Simulation summary

AlGa5N5As in P3m1, at 6 GPa by rev-vdW-DF2 → computed Eg 0.00 eV
tetragonal Ni3PdPt4Pb4 in I4mm, tetragonal, -1.5% isotropic strain within the (100) plane by BLYP → computed Eg 0.00 eV
CoPtBr6 in C2/m, spins alternating (001) planes by r2SCAN+rVV10 → volume per atom 28.0 Å³/atom
tetragonal VPt3Zn2 in P4/mmm, tetragonal by PBEsol → volume per atom 13.9 Å³/atom
tetragonal MnFePt4Ga2 in P4/mmm, tetragonal by r2SCAN → near-Fermi-level density of states (DOS, window half-width ≈ 0.2 eV) 0.409 states/eV per atom, spin polarization ratio near the Fermi energy -50.79 %, highest spin moment of any atom 4.036 Bohr magnetons, orbital magnetic moment μL of the most magnetic species 0.041 Bohr magnetons
Ba6NiAu in P-31c by PBEsol → near-Fermi-level density of states (DOS, window half-width ≈ 0.4 eV) 0.919 states/eV per atom
monoclinic Sr2SnO4 in P21/c, monoclinic, uniaxial ε_[010] = +1.6%, ε⊥ = 0 by optB88-vdW (remark: doubtful) → hole effective mass mh* harmonically averaged over directions 3.667 m_0
monoclinic V5Pd in C2/m, monoclinic by PET-OMAD-S (machine-learned potential) → E_f -0.12 eV atom⁻¹
tetragonal Sr2SeTe in P4/nmm, tetragonal by PBEsol → volume per atom 38.3 Å³/atom
rhombohedral As2O3 in R3m, rhombohedral, uniaxial [1-100] strain of -1% by GLLB-SC → electron effective mass 0.46 m_0
orthorhombic TaMnIrNi in Pmmm, orthorhombic, with the lattice vectors of VMnIrNi by PBEsol → orbital magnetic moment μL of the most magnetic species 0.019 Bohr magnetons
LiMgIr4Sn4 in Pmm2, -1.5% biaxial strain in the (001) plane by BLYP → near-Fermi-level density of states (DOS, window half-width ≈ 0.2 eV) 0.394 states/eV per atom
tetragonal RuAl2 in I4/mmm, tetragonal, uniaxial [110] strain of -1% by WC → volume per atom 13.8 Å³/atom
tetragonal RhCo2Ru2Al5 in P4/mmm, tetragonal by TM → E_f -0.71 eV atom⁻¹
TeO2 in P42/mbc by GAM → strong-absorption onset (α = 10 μm⁻¹) 3.755 eV, reflectivity at 589 nm 16.18 %, n(589 nm) 2.345, optical constant k at λ = 589 nm 0.000, n(193 nm) 1.802, optical constant k at λ = 193 nm 1.583 [measured: TeO2 (phase not stated): refractive index 2.279 (linear index)]
monoclinic Al7N2P2As3 in Cm, monoclinic by HSE06 → E_f -0.67 eV atom⁻¹
Hf3NbC2Si2 in P3m1, +1.5% uniaxial strain along [1-100] by PBEsol → near-Fermi-level density of states (DOS, window half-width ≈ 0.2 eV) 0.443 states/eV per atom, energy relative to the unstrained structure 1.430 meV atom⁻¹, uniaxial stress σ (positive in tension) 2.590 GPa
rhombohedral In6AlSb7 in R3m, rhombohedral, uniaxial [1-100] strain of -1.5% by BEEF-vdW → energy relative to the unstrained structure 1.235 meV atom⁻¹, uniaxial stress σ (positive in tension) -0.741 GPa
Ta3WAs4 in Cm by r2SCAN → near-Fermi-level density of states (DOS, window half-width ≈ 0.4 eV) 0.381 states/eV per atom, energy relative to the ordered Cc structure -0.031 meV atom⁻¹
monoclinic C10H10F6ClN2P in C2/m, monoclinic, +4.5% shear deformation between [100] and [010] by r2SCAN+rVV10 (remark: doubtful) → electron effective mass 3.35 m_0
TaNi3 in Pmmn, +2% uniaxial strain along [100], other dimensions held by PBEsol → near-Fermi-level density of states (DOS, window half-width ≈ 0.2 eV) 0.620 states/eV per atom, energy relative to the unstrained structure 5.602 meV atom⁻¹, uniaxial stress σ (positive in tension) 7.602 GPa
Ta4Co3Ir3Al6 in C2 by r2SCAN → E_f -0.39 eV atom⁻¹
monoclinic InGaS2Se in Cm, monoclinic by PET-OMat-S (machine-learned potential) → G_VRH 13.77 GPa, isotropic Young's modulus in the Voigt–Reuss–Hill (VRH) scheme 34.41 GPa, Poisson's ratio νH in the Hill approximation 0.249, vL (polycrystal) 3.154 km/s, polycrystalline transverse sound velocity 1.823 km/s, elastic Debye temperature θD 202.7 K
cubic RhCo2 in Fd-3m, cubic by PBEsol → computed Eg 0.00 eV
triclinic C8H12Cl4N4O2V2 in P-1, triclinic by PET-OMat-S+D3(BJ) (machine-learned potential) → volume per atom 13.3 Å³/atom [measured: volume 13.76 Å³/atom (120 K, diffraction)]
hexagonal LuV2 in P6/mmm, hexagonal by PBEsol → K0 114 GPa
monoclinic FeCo4Sn in C2/m, monoclinic by PBEsol → E_f 0.05 eV atom⁻¹
W3Mo4 in Fmm2, at 2 GPa by r2SCAN → unit cell dimension a 3.155 angstrom, b lattice parameter 4.467 angstrom, cell length c 31.22 angstrom, D_calc 14.12 g/cm³, mean nearest-neighbour distance 2.729 angstrom, shortest center-to-vertex distance in the Mo coordination polyhedron 2.722 angstrom
monoclinic C5F3BrOS in P21/c, monoclinic by rVV10 (remark: doubtful: it relaxed to a cell whose proportions differ from the given one's by over 8%) → computed Eg 2.88 eV
trigonal CaMn2Bi2 in P-3m1, trigonal by PBEsol+DMFT (remark: not the ground state) → computed Eg 0.00 eV
wurtzite ZnTe in P63mc, hexagonal, uniaxial [11-20] strain of +1% by HSE06 → volume per atom 29.1 Å³/atom [measured: unstrained ZnTe (P63mc): volume 27.59 Å³/atom (diffraction)]
LaSm3N4 in Pm-3m, -3.6% uniaxial strain along [110] by PBEsol → D_calc 8.479 g/cm³, mean nearest-neighbour distance 2.495 angstrom, shortest center-to-vertex distance in the Sm coordination polyhedron 2.495 angstrom, maximum first-shell Sm–neighbour separation r_max 2.544 angstrom, mean lateral strain ε_lat 0.945 %